Relaxed structures from a DFT study of Cl on Si's site in Si (Fd-3m)

They can include metastable forms and reference structures, such as a clean host or a free molecule. Learned potentials proposed many of the starting structures, and made any amorphous part.

A periodic cell (ClSi53, charge +1), relaxed in HSE06 with forces of up to 0.23 eV/Å left:
54
Lattice="8.1665 -8.1665 0 8.1665 0 8.1665 0 -8.1665 8.1665" pbc="T T T"
Si 7.363 -5.991 2.15
Si 4.778 -3.413 2.057
Si 2.223 -0.859 2.196
Si 8.845 -10.239 3.43
Si 6.121 -7.511 3.424
Si 3.41 -4.777 3.411
Si 7.501 -8.855 4.772
Si 4.777 -6.122 4.765
Si 10.216 -6.139 4.77
Si 2.064 -3.418 4.773
Si 7.483 -3.414 4.764
Si 4.78 -0.704 4.77
Si 8.817 -12.929 6.124
Si 6.129 -10.211 6.136
Si 11.58 -10.218 6.141
Si 3.418 -7.523 6.127
Si 8.855 -7.494 6.138
Si 6.132 -4.77 6.141
Si 2.211 -5.955 7.334
Si 7.315 -0.856 7.324
Si 7.491 -11.562 7.494
Si 4.781 -8.855 7.501
Si 10.218 -8.854 7.484
Si 7.495 -6.131 7.485
Si 12.927 -6.131 7.493
Si 4.772 -3.412 7.488
Si 10.215 -3.418 7.498
Si 6.114 -12.919 8.838
Si 3.432 -10.239 8.846
Si 11.599 -12.916 8.906
Si 8.858 -10.208 8.852
Si 14.276 -10.239 8.902
Si 6.141 -7.49 8.855
Si 11.571 -7.495 8.854
Si 8.853 -4.778 8.856
Cl 8.73 -15.528 9.019
Si 10.209 -11.555 10.218
Si 7.494 -8.856 10.203
Si 12.918 -8.848 10.218
Si 4.789 -6.144 10.22
Si 10.221 -6.13 10.206
Si 7.503 -3.428 10.219
Si 11.598 -15.653 11.595
Si 8.872 -12.923 11.592
Si 14.298 -12.937 11.591
Si 6.141 -10.213 11.576
Si 11.578 -10.217 11.599
Si 8.855 -7.493 11.559
Si 12.938 -11.579 12.945
Si 10.204 -8.844 12.92
Si 7.501 -6.143 12.914
Si 14.291 -15.63 14.289
Si 11.572 -12.938 14.303
Si 8.879 -10.226 14.289

A periodic cell (ClSi53, charge +1), relaxed in DD-RSH-CAM with forces of up to 0.21 eV/Å left:
54
Lattice="8.1665 -8.1665 0 8.1665 0 8.1665 0 -8.1665 8.1665" pbc="T T T"
Si 7.368 -5.997 2.147
Si 4.778 -3.413 2.056
Si 2.219 -0.856 2.195
Si 8.844 -10.239 3.431
Si 6.122 -7.511 3.424
Si 3.409 -4.777 3.411
Si 7.5 -8.856 4.773
Si 4.778 -6.121 4.764
Si 10.216 -6.139 4.771
Si 2.065 -3.418 4.773
Si 7.483 -3.414 4.763
Si 4.78 -0.704 4.77
Si 8.817 -12.93 6.124
Si 6.129 -10.212 6.137
Si 11.579 -10.217 6.142
Si 3.418 -7.523 6.126
Si 8.855 -7.494 6.137
Si 6.133 -4.771 6.141
Si 2.211 -5.955 7.335
Si 7.316 -0.856 7.325
Si 7.491 -11.562 7.495
Si 4.78 -8.854 7.501
Si 10.217 -8.853 7.485
Si 7.496 -6.132 7.485
Si 12.927 -6.131 7.494
Si 4.772 -3.412 7.487
Si 10.215 -3.417 7.497
Si 6.115 -12.92 8.839
Si 3.431 -10.238 8.845
Si 11.599 -12.916 8.906
Si 8.858 -10.209 8.852
Si 14.276 -10.239 8.903
Si 6.14 -7.49 8.855
Si 11.571 -7.496 8.854
Si 8.853 -4.778 8.856
Cl 8.732 -15.532 9.02
Si 10.209 -11.555 10.219
Si 7.493 -8.856 10.202
Si 12.918 -8.849 10.219
Si 4.789 -6.143 10.22
Si 10.221 -6.13 10.205
Si 7.502 -3.428 10.219
Si 11.598 -15.652 11.595
Si 8.871 -12.924 11.592
Si 14.297 -12.937 11.592
Si 6.141 -10.212 11.576
Si 11.577 -10.217 11.599
Si 8.855 -7.493 11.559
Si 12.938 -11.579 12.946
Si 10.204 -8.844 12.919
Si 7.502 -6.143 12.913
Si 14.291 -15.629 14.289
Si 11.572 -12.937 14.304
Si 8.879 -10.226 14.289
